Simulation summary

Sc2GaPO7 (No. 8); DFT (LDA); ΔEf -3.16 eV/atom
Ti6CN5 (No. 12); DFT (r2SCAN); ΔEf -1.82 eV/atom
rubidium potassium tungsten oxide (RbKW2O6) (No. 225); DFT (PBEsol); ΔEf -2.18 eV/atom
Pt3Ni5Si4 (P3m1); DFT (PBEsol); ΔEf -0.57 eV/atom
δ-titanium hydride; DFT (LDA) (remark: doubtful: it includes the strain energy of another functional's geometry); ΔEf -0.71 eV/atom; vs experiment: formation enthalpy = -144.4 kJ/mol, or -0.4987 eV/atom (powder, experimental value quoted from a compilation)
indium gallium telluride (InGaTe2) (No. 140); RPBE (remark: doubtful: it includes the strain energy of another functional's geometry); ΔEf -0.27 eV/atom
ZrGe2Si3N8 (Pm); DFT (r2SCAN) (remark: doubtful: it includes the strain energy of another functional's geometry); ΔEf -0.87 eV/atom
Ba2CaB2O6 (No. 12); MACE-MPA-0 (machine-learned potential); ΔEf -2.99 eV/atom